At the GGA-PBEsol level, NiPtCo2 (space group Cmmm, no. 65) (uniaxial strain ∥ [001]: -2.25%, transverse dimensions constant) shows a computed band gap of 0.00 eV.
At the GFN1-xTB (tight binding) level, a 2D form of titanium(IV) sulfide shows a computed band gap of 0.51 eV.
According to GGA-PBEsol, a 2D form of titanium diselenide (constrained to the SnSe2 lattice) has an E_vac − E_CBM of 5.42 eV.
At the rSCAN level, Sn2SeTe (space group Cm, no. 8) (uniaxially strained by +1.5% along [001]) shows an E_strained − E_unstrained of 0.983 meV atom⁻¹ and an applied uniaxial stress (σ > 0 for tension) of 0.714 GPa.
According to GGA-PBE, a 2D form of niobium diselenide (+2.4% equibiaxial in-plane strain) (remark: without LO-TO splitting) has a highest optical phonon frequency at Γ of 267 1/cm.
At the GGA-PBEsol level, InGa2AlP4 (space group Cm) shows a ρ of 3.923 g/cc, an avg. NN distance rNN of 2.379 Å, a cell length a of 14.58 Å, a lattice parameter b of 3.912 Å, a c lattice constant of 6.795 Å and a cell angle beta (conventional cell) of 117.8 degrees.
According to GGA-PBE, AlZr4N3 (space group P63/mmc, no. 194) (constrained to the Ti4AlN3 lattice) (remark: without LO-TO splitting) has a highest optical phonon frequency at Γ of 705 1/cm.
According to GGA-PBE, cubic perovskite strontium stannate (under an applied pressure of 12 GPa) has a computed band gap of 1.94 eV. Experiment gives SrSnO3 (perovskite, Pnma) at ambient pressure an optical gap of 4.06 eV.
According to SevenNet-0 (machine-learned potential), NiCo5Mo2Ti2 (space group P4/mmm, no. 123) has a mean atomic volume of 12.6 Å³ per atom.
At the GGA-PBE level, Fe4SrBaSe6 (space group Amm2, no. 38) (NSP calculation) shows a cell length a of 5.340 Å, a lattice parameter b of 8.989 Å, a c lattice constant of 11.14 Å, a ρ of 5.724 g/cc and an avg. NN distance rNN of 2.464 Å.
At the HSE06@PBE level, Zr7P4O8 (space group P-1, no. 2) (uniaxially strained by +1% along [010]) shows a computed band gap of 1.38 eV.
According to GGA-PBE, Na2Sb2O3S3 (space group R3) has a mean atomic volume of 19.3 Å³ per atom.
At the DFT-LDA level, MgCu3PdV3 (space group P4mm, no. 99) (ε_biax = +2.4% in the (001) plane, all other strains zero) shows a computed band gap of 0.00 eV.
According to PET-OMat-S (machine-learned potential), FeMoPPb (space group Pm, no. 6) has a minimum optical phonon frequency ω_min at the Γ point (imaginary modes negative) of 57.78 1/cm.
According to r2SCAN+D3(BJ), ReWS4 (space group Cm, no. 8) (+3% (100) biaxial strain) has an E_strained − E_unstrained of 15.56 meV atom⁻¹ and a half-trace of the in-plane stress tensor (compression negative) of 4.499 GPa.
At the r2SCAN+rVV10 level, a 2D form of thallous iodide (remark: without LO-TO splitting) shows a highest optical phonon frequency at Γ of 89 1/cm.
At the GGA-PBEsol level, GaSe (space group I4/mcm) (remark: without LO-TO splitting) shows a highest optical phonon frequency at Γ of 274 1/cm. When GaSe (ε, P-6m2) is measured, the highest zone-centre phonon is 307.8 cm⁻¹ (single crystal, 298 K, A1', highest Raman-active mode, Raman scattering).
At the GGA-PBEsol level, CoAl (space group P213) shows a mean atomic volume of 11.7 Å³ per atom.
According to GGA-PBEsol, lithium metaarsenate (space group R-3c, no. 167) (remark: doubtful) has an orientationally averaged effective hole mass (harmonic average) of 1.358 m_e.
According to GGA-PBEsol, antifluorite magnesium germanide (space group Fm-3m, no. 225) has a ρ of 3.131 g/cc, an avg. NN distance rNN of 2.754 Å, a cell length a of 6.360 Å and an average nearest-neighbor distance at the 8-coordinate Ge site of 2.754 Å. In the lab, it shows a density of 3.08 g/cm³ (antifluorite) and a = 6.38 Å (antifluorite, 298 K).
At the PET-OMat-S (machine-learned potential) level, Mo3NbSi3Ge (space group Pm, no. 6) (remark: without LO-TO splitting) shows a highest optical phonon frequency at Γ of 417 1/cm.
According to GGA-PBEsol, lithium aluminum disulfide (space group P3m1, no. 156) has a ρ of 2.088 g/cc, a cell length a of 3.754 Å and a c lattice constant of 6.388 Å.
According to vdW-DF-cx, WTi3O8 (space group P2/m) (+2.25% shear strain between [010] and [001]) (remark: doubtful) has a density of states within about 0.4 eV of the Fermi energy of 0.398 states/eV per atom.
At the GGA-PBE level, CuIr (space group P-6m2, no. 187) (remark: without LO-TO splitting) shows a highest optical phonon frequency at Γ of 246 1/cm.
At the PET-OMat-S (machine-learned potential) level, hexagonal gallium(III) phosphide (+2% (0001) biaxial strain) shows an E_strained − E_unstrained of 9.596 meV atom⁻¹ and a half-trace of the in-plane stress tensor (compression negative) of 3.481 GPa.
According to GW (G₀W₀@PBE), antimony sulfide iodide (space group P21/m, no. 11) (uniaxially strained by -1.5% along [100]) (remark: doubtful: the cells may differ in a second way, such as a distortion that only some of them made, so their differences needn't come from the stated change) has a computed Eg^dir of 2.127 eV. As measured, unstrained SbSI (phase not stated) has a smallest direct gap of 2.03 eV (thermoabsorption).
According to HSE06@PBE, silicon dioxide (space group C2/c, no. 15) has a computed Eg^dir of 7.490 eV. As measured, SiO2 (P42/mnm) has an optical gap of 8.75 eV (single crystal, 290 K, optical absorption threshold).
According to MACE-MPA-0 (machine-learned potential), PbCu2GeO4 (space group P-3m1, no. 164) has a mean atomic volume of 14.3 Å³ per atom.
At the GGA-PBE level, molybdenum mononitride (space group P63/mmc, no. 194) (-2% (0001) biaxial strain) shows a density of states within about 0.2 eV of the Fermi energy of 0.384 states/eV per atom, an E_strained − E_unstrained of 19.37 meV atom⁻¹ and a half-trace of the in-plane stress tensor (compression negative) of -15.48 GPa.
At the rSCAN level, Ge3Si (space group P3m1, no. 156) shows a mean atomic volume of 22.1 Å³ per atom.
At the SevenNet-0 (machine-learned potential) level, Cs2GeI6 (space group Fm-3m, no. 225) (uniaxial strain ∥ [110]: -3.6%, transverse dimensions constant) shows an E_strained − E_unstrained of 2.426 meV atom⁻¹ and an applied uniaxial stress (σ > 0 for tension) of -0.524 GPa.
According to HSE06@PBE, Ca3BaO4 (space group C2/m, no. 12) (-0.75% (010) biaxial strain) has a computed Eg^dir of 4.794 eV.